{"compound": "Te8Se", "space_group": "C2, monoclinic", "method": "PBEsol", "B_0 [GPa]": 35}
{"compound": "AlBN2", "space_group": "Amm2, orthorhombic", "method": "LDA", "calculated band gap E_g [eV]": 3.2}
{"compound": "Lu4AlNbO10", "space_group": "Cc, monoclinic", "system": "+4.5% (001) biaxial strain", "method": "r2SCAN+D3(BJ)", "electron band mass [m₀]": 0.53}
{"compound": "ordered LiSn0.5Si0.5", "space_group": "P6_3/mmc, hexagonal", "system": "pressure: 2 GPa", "method": "PBE", "calculated band gap E_g [eV]": 0.0}
{"compound": "h-BN", "space_group": "P63/mmc", "system": "-0.8% uniaxial strain along [11-20]", "method": "GFN1-xTB (tight binding)", "electron band mass [m₀]": 0.71}
{"compound": "MnAs", "space_group": "Pnma, orthorhombic", "method": "PBEsol", "volume [A^3/atom]": 14}
{"compound": "SrPbCuO3", "space_group": "Imm2", "system": "at 10 GPa", "method": "PBEsol", "volume [A^3/atom]": 13}
{"compound": "Rb2K2V2O5", "space_group": "P2_1/c, monoclinic", "method": "PBE+U", "E_f [eV atom⁻¹]": -2.0}
{"compound": "K2CoSe2", "space_group": "Ibam, orthorhombic", "system": "ferromagnetic (001) planes stacked antiferromagnetically", "method": "RPBE", "magnetic moment per atom [μ_B/atom]": 0.0}
{"compound": "MgIn3", "space_group": "P4/mmm, tetragonal", "system": "initialized in the P4/mmm phase", "method": "LDA", "elastic constant C33 [GPa]": 65.58, "elastic constant C44 [GPa]": 11.41, "Poisson's ratio (Hill)": 0.384, "speed of sound (longitudinal, polycrystalline) [km s⁻¹]": 3.086, "transverse wave speed c_T in a polycrystalline solid [km s⁻¹]": 1.340, "elastic Debye temperature θ_D [K]": 156.9}
{"compound": "L12 NbCo3", "space_group": "Pm-3m", "system": "-2% biaxial strain in the (001) plane", "method": "PET-OMAD-S (machine-learned potential)", "remark": "without LO-TO splitting", "highest Γ-point phonon frequency [cm^-1]": 272}
{"compound": "monoclinic CoSb2", "method": "PBE", "DOS within ~0.4 eV of E_F [states/eV per atom]": 0.264}
{"compound": "ordered MoS0.25Se1.75", "space_group": "P3m1, trigonal", "method": "HSE06@PBE", "calculated band gap E_g [eV]": 1.0}
{"compound": "Al4Te2SeS", "space_group": "P3m1", "system": "+3% biaxial strain in the (0001) plane, other dimensions held", "method": "r2SCAN+D4", "calculated minimum direct band gap [eV]": 1.507}
{"compound": "Sr2Ca2As2O", "space_group": "Cmm2", "system": "+2% biaxial strain in the (100) plane", "method": "r²SCAN", "orientationally averaged effective hole mass (harmonic average) [m₀]": 0.414, "strain energy E_s [meV atom⁻¹]": 6.705, "half-trace of the in-plane stress tensor (compression negative) [GPa]": 2.129}
{"compound": "ordered ZnSe0.8Te0.2", "space_group": "I-4m2, tetragonal", "method": "HSE06", "calculated minimum direct band gap [eV]": 2.077}
{"compound": "ScBiO3", "space_group": "R3c, rhombohedral", "method": "PBEsol", "E_f [eV atom⁻¹]": -2.4}
{"compound": "PdSe2", "space_group": "Pa-3, cubic", "method": "r2SCAN+rVV10", "volume [A^3/atom]": 20, "lab value": "PdSe2 (Pbca): volume 21.20 Å³/atom (diffraction)"}
{"compound": "MgFe2B2", "space_group": "I4/mmm, tetragonal", "method": "PBE", "remark": "not the ground state", "DOS within ~0.2 eV of E_F [states/eV per atom]": 0.437, "DOS spin polarization near E_F [%]": -40.98, "maximum atom-resolved spin moment [μ_B]": 1.314}
{"compound": "HfSe2", "space_group": "P2_1/c, monoclinic", "system": "+1% (100) biaxial strain", "method": "PBE", "remark": "without LO-TO splitting", "highest Γ-point phonon frequency [cm^-1]": 232}
{"compound": "Ti2WNiSi4", "space_group": "Pm, monoclinic", "system": "-1% (100) biaxial strain", "method": "PBEsol", "a [Å]": 5.023, "cell length b [Å]": 3.618, "c-axis length [Å]": 6.027, "calculated density [g/cm^3]": 6.881, "average nearest-neighbor distance ⟨d_NN⟩ [Å]": 2.402, "shortest Ni–neighbor distance in the first coordination shell [Å]": 2.300}
{"compound": "MnCuP", "space_group": "Pnma, orthorhombic", "system": "fixed MnNiP cell", "method": "LDA", "magnetic moment per atom [μ_B/atom]": 0.3}
{"compound": "CuInO2", "space_group": "P6_3/mmc, hexagonal", "method": "revPBE", "remark": "without LO-TO splitting", "highest Γ-point phonon frequency [cm^-1]": 657, "lab value": "CuInO2 (3-layer polytype, R-3m): highest zone-centre phonon 678 cm⁻¹ (powder, Raman)"}
{"compound": "B3AlN4", "space_group": "P-43m, cubic", "method": "PBEsol", "static ε_r": 9}